| formula | space group | case | method | result | observed |
|---|---|---|---|---|---|
| B1 Cu2 In1 Se4 | I4̄, tetragonal | - | r2SCAN+rVV10 | elongation of the equilibrium shape 1.227; flatness of the equilibrium shape 1; share of the equilibrium shape on its main form of face 57 %; mean surface energy of the equilibrium shape 0.49 J/m²; formation energy of a 5 nm particle -0.255 eV per atom; sphericity of the equilibrium shape 0.92 | - |
| F48 S1 Se7 | R3̄, rhombohedral | (011̄5) surface plane | r2SCAN+rVV10 | surface energy 0.11 J/m2 | - |
| Ce-Ir-Zn compound CeIrZn₂ | Cmcm, orthorhombic | (1 3 1) surface plane | r2SCAN | surface energy 1.36 J/m2 | - |
| K2BeSe2 | Ibam | - | r2SCAN+rVV10 | volume 26.2 Å³/atom | - |
| 3R-TaSe2 | R3m | - | r2SCAN+rVV10 | volume 22.4 Å³/atom | TaSe2 (P63/mmc): volume = 21.58 Å³/atom (diffraction) |
| palladium thallium telluride (Pd₂TlTe) | Pmma, orthorhombic | - | HSE06 with spin-orbit coupling | narrowing of HSE06's band gap by spin-orbit coupling 0.00 eV | - |
| titanium telluride (Ti₅Te) | C2/m, monoclinic | - | r2SCAN | magnetic moment 0.00 μB/atom | - |
| LaMgNi3B | P6/mmm | - | r2SCAN+rVV10 | magnetic moment 0.00 μB/atom | - |